crystal	space group	case	theory	remark	maximum zone-center phonon frequency (no LO-TO splitting) [cm^-1]	measured
InSn3C3N	Pm	-	SevenNet-0 (machine-learned potential)	without LO-TO splitting	677	-
ScZrRuFe	F-43m	-	PBEsol	without LO-TO splitting	263	-
orthorhombic In₄GaP₃Sb₂	Imm2	-	PBEsol	without LO-TO splitting	306	-
MnNiCu2	I-4m2	-	PBEsol	without LO-TO splitting	272	-
tetragonal LaHgAsO	P4/nmm	-	PBEsol	without LO-TO splitting	373	-
monoclinic SnSi₂Ge₂	Cm	pressure: 1.5 GPa	HSE06	without LO-TO splitting	418	-
tetragonal Zr₈Sn₃Ge	P422	-	HSE06	without LO-TO splitting	258	-
BaS2	Immm	+2.4% biaxial strain in the (010) plane	r2SCAN	without LO-TO splitting	490	BaS2 (C2/c): highest zone-centre phonon 474 cm⁻¹ (nanostructure, Raman)